SnGe₃Si₂N₈ (#160), Si-site Al (6-fold site), 1/4 substitution
functional: mBJ
theoretical widest gap near the Fermi level: 3.154 eV
theoretical gap between filled and empty levels: 0.000 eV

InAlAs₂ (#160), Al-site Ga (site 2 of 2), 1/8 substitution
functional: DFT-PBE
theoretical widest gap near the Fermi level: 0.543 eV
theoretical gap between filled and empty levels: 0.543 eV

In₄GaAs₅ (#8), neutral O interstitial, 30-atom supercell
functional: HSE06+D3(BJ)
theoretical widest gap near the Fermi level: 0.384 eV
theoretical gap between filled and empty levels: 0.384 eV
expt.: Ga0.2In0.8As (alloy, F-43m): band gap = 0.51 eV (film, 300 K, direct; epitaxial single crystal on (100) GaAs, n = 1e17-1e18 cm-3, electroreflectance)

GaAl₂PAs₂ (#6)
functional: PBE+D3(BJ)
theoretical widest gap near the Fermi level: 1.430 eV
theoretical gap between filled and empty levels: 1.430 eV

rutile-type SiO₂
functional: DFT (LDA)
theoretical widest gap near the Fermi level: 5.390 eV
theoretical gap between filled and empty levels: 5.390 eV
expt.: optical gap = 8.75 eV (single crystal, 290 K, optical absorption threshold)

ScZnInO₄ (#160)
functional: DFT (r2SCAN)
theoretical widest gap near the Fermi level: 2.462 eV
theoretical gap between filled and empty levels: 2.462 eV

hexagonal La₂O₃, neutral O-site vacancy (6-fold site), 30-atom supercell
functional: HSE06@PBE
theoretical widest gap near the Fermi level: 3.926 eV
theoretical gap between filled and empty levels: 1.282 eV
expt.: undoped La2O3 (P-3m1): band gap = 5.4 eV (single crystal, optical absorption edge)

ScBiO₃ (#161)
functional: DFT (LDA)
theoretical widest gap near the Fermi level: 3.057 eV
theoretical gap between filled and empty levels: 3.057 eV

W3MoO12 (P4)
functional: HSE06@PBE
theoretical widest gap near the Fermi level: 2.349 eV
theoretical gap between filled and empty levels: 2.349 eV

Mg₄SSe₃ (#160)
functional: revPBE
theoretical widest gap near the Fermi level: 3.047 eV
theoretical gap between filled and empty levels: 3.047 eV

Zn₄S₃Se (#156)
functional: PBE0
theoretical widest gap near the Fermi level: 3.521 eV
theoretical gap between filled and empty levels: 3.521 eV

CuGaW₂O₈ (#3), O-site P (site 4 of 4), 1/16 substitution
functional: hybrid DFT (HSE06)
remark: doubtful
theoretical widest gap near the Fermi level: 0.515 eV
net spin moment of the cell: 1 μB
largest spin moment on one atom: 0.655 μB